Simulation summary

## GePb3 in P-4m2
PBE results
mass per unit volume: 7.480 g/cm3
mean nearest-neighbour distance: 2.880 angstrom
lattice parameter a: 4.720 angstrom
lattice parameter c: 6.917 angstrom
average distance from the Pb site to its 4 nearest neighbors: 2.961 angstrom

## W2O3Se3 in #35
PBEsol results
mass per unit volume: 5.146 g/cm3
mean nearest-neighbour distance: 2.025 angstrom
lattice parameter a: 7.042 angstrom
unit cell dimension b: 9.348 angstrom
lattice parameter c: 6.398 angstrom
average distance from the Se site to the atoms in its nearest-neighbour shell: 2.450 angstrom

## AlB5Sb6 in #38
PBE+D3(BJ) results
mass per unit volume: 4.878 g/cm3
mean nearest-neighbour distance: 2.185 angstrom
lattice parameter a: 7.198 angstrom
unit cell dimension b: 3.806 angstrom
lattice parameter c: 20.17 angstrom
average distance from the Sb site to the atoms in its nearest-neighbour shell: 2.179 angstrom

## cubic double perovskite OsCdBa2O6
PBE results
mass per unit volume: 7.483 g/cm3
mean nearest-neighbour distance: 2.180 angstrom
lattice parameter a: 8.423 angstrom
average distance from the Cd site to its 6 nearest neighbors: 2.275 angstrom
expt.: a = 8.319 Å (powder, 295 K, X-ray diffraction)

## MoHf3N2 in #44
LDA results
mass per unit volume: 12.93 g/cm3
mean nearest-neighbour distance: 2.116 angstrom
lattice parameter a: 4.239 angstrom
unit cell dimension b: 4.460 angstrom
lattice parameter c: 8.963 angstrom
average distance from the Hf site to its 3 nearest neighbors: 2.174 angstrom

## TiPbO3 in #160
PBEsol results
mass per unit volume: 8.198 g/cm3
mean nearest-neighbour distance: 1.995 angstrom
lattice parameter a: 5.556 angstrom
lattice parameter c: 6.888 angstrom
expt.: TiPbO3 (P4mm): density = 7.9 g/cm³ (single crystal)

## CuGeO2 in P4/nmm
rVV10 results
mass per unit volume: 5.032 g/cm3
mean nearest-neighbour distance: 1.987 angstrom
lattice parameter a: 3.778 angstrom
lattice parameter c: 7.776 angstrom
average distance from the Cu site to its 4 nearest neighbors: 1.933 angstrom

## Ni2InSn in Fm-3m, +1% biaxial strain in the (001) plane
PBE results
mass per unit volume: 9.121 g/cm3
mean nearest-neighbour distance: 2.748 angstrom
smallest first-neighbour distance of indium: 2.748 angstrom
longest In–X distance (X = first-shell neighbor): 2.748 angstrom
εzz (z normal to the (001) plane): -1.311 %

## MoNbS2Se2 in #156
PBE+D3(BJ) results
mass per unit volume: 5.952 g/cm3
mean nearest-neighbour distance: 2.475 angstrom
lattice parameter a: 3.287 angstrom
lattice parameter c: 12.26 angstrom
average distance from the Nb site to its 6 nearest neighbors: 2.515 angstrom

## Ni3CoGeSi in #156
PBEsol results
mass per unit volume: 8.506 g/cm3
mean nearest-neighbour distance: 2.320 angstrom
lattice parameter a: 3.901 angstrom
lattice parameter c: 4.974 angstrom
average distance from the Co site to its 14 nearest neighbors: 2.558 angstrom

## Ge3SnSe2Te2 in #47
r2SCAN results
mass per unit volume: 6.033 g/cm3
mean nearest-neighbour distance: 2.918 angstrom
lattice parameter a: 4.161 angstrom
unit cell dimension b: 5.950 angstrom
lattice parameter c: 8.335 angstrom
average distance from the Ge site to its 6 nearest neighbors: 2.940 angstrom

## perovskite TaKO3
PBEsol results
mass per unit volume: 7.022 g/cm3
mean nearest-neighbour distance: 2.159 angstrom
lattice parameter a: 3.987 angstrom
average distance from the K site to its 6 nearest neighbors: 2.819 angstrom
expt.: density = 6.97 g/cm³ (perovskite), a = 3.989 Å (single crystal)

## HfZrVN3 in P3m1
PBE results
remark: doubtful
mass per unit volume: 9.198 g/cm3
mean nearest-neighbour distance: 2.192 angstrom
lattice parameter a: 3.166 angstrom
lattice parameter c: 7.545 angstrom
average distance from the V site to its 6 nearest neighbors: 2.158 angstrom

## Pb2ZrSnO6 in Amm2
PBE results
mass per unit volume: 8.146 g/cm3
mean nearest-neighbour distance: 2.123 angstrom
lattice parameter a: 8.271 angstrom
unit cell dimension b: 5.909 angstrom
lattice parameter c: 6.009 angstrom
average distance from the Sn site to its 5 nearest neighbors: 2.081 angstrom

## Ag3Li3H5Br in #156
PBEsol results
mass per unit volume: 5.230 g/cm3
mean nearest-neighbour distance: 2.130 angstrom
lattice parameter a: 3.149 angstrom
lattice parameter c: 15.87 angstrom
average distance from the H site to its 6 nearest neighbors: 2.150 angstrom

## TlRbO2 in #166
PBEsol results
mass per unit volume: 8.051 g/cm3
mean nearest-neighbour distance: 2.454 angstrom
lattice parameter a: 3.480 angstrom
lattice parameter c: 18.98 angstrom
average distance from the Rb site to its 6 nearest neighbors: 2.824 angstrom
expt.: a = 3.458, c = 19.14 Å (CsCl2I type)

## BiCuS2 in #156
rev-vdW-DF2 results
mass per unit volume: 5.986 g/cm3
mean nearest-neighbour distance: 2.412 angstrom
lattice parameter a: 3.883 angstrom
lattice parameter c: 7.151 angstrom
average distance from the Cu site to its 3 nearest neighbors: 2.283 angstrom
expt.: BiCuS2 (emplectite, Pnma): density = 6.38 g/cm³ (298 K, specific gravity)

## W2SeTe3 in #187, P3m1 configuration, 15% heteroatomic pairs
PBE+D3(BJ) results
mass per unit volume: 9.942 g/cm3
mean nearest-neighbour distance: 2.679 angstrom
lattice parameter a: 3.441 angstrom
lattice parameter c: 27.02 angstrom

## Ga2SeTe2 in #160
rev-vdW-DF2 results
mass per unit volume: 6.184 g/cm3
mean nearest-neighbour distance: 2.704 angstrom
lattice parameter a: 3.910 angstrom
lattice parameter c: 28.82 angstrom
average distance from the Ga site to its 6 nearest neighbors: 2.809 angstrom

## HfSi5N8 in #82
r2SCAN results
mass per unit volume: 4.899 g/cm3
mean nearest-neighbour distance: 1.754 angstrom
lattice parameter a: 6.661 angstrom
lattice parameter c: 6.584 angstrom
average distance from the Si site to its 4 nearest neighbors: 1.763 angstrom

## ZnO in P4/nmm
rev-vdW-DF2 results
mass per unit volume: 4.905 g/cm3
mean nearest-neighbour distance: 2.013 angstrom
lattice parameter a: 3.984 angstrom
lattice parameter c: 3.471 angstrom
average distance from the Zn site to its 4 nearest neighbors: 2.013 angstrom
expt.: ZnO (zincite, P63mc): density = 5.606 g/cm³

## TiNbSi4 in #22
PBE results
mass per unit volume: 4.846 g/cm3
mean nearest-neighbour distance: 2.549 angstrom
lattice parameter a: 4.823 angstrom
unit cell dimension b: 8.343 angstrom
lattice parameter c: 8.621 angstrom
average distance from the Nb site to its 10 nearest neighbors: 2.707 angstrom

## WPCl in #187
rev-vdW-DF2 results
mass per unit volume: 7.914 g/cm3
mean nearest-neighbour distance: 2.515 angstrom
lattice parameter a: 3.029 angstrom
lattice parameter c: 13.21 angstrom
average distance from the Cl site to its 3 nearest neighbors: 2.537 angstrom

## GaIn5N6 in #115
r2SCAN results
mass per unit volume: 6.767 g/cm3
mean nearest-neighbour distance: 2.119 angstrom
lattice parameter a: 3.472 angstrom
lattice parameter c: 14.82 angstrom
average distance from the N site to its 4 nearest neighbors: 2.132 angstrom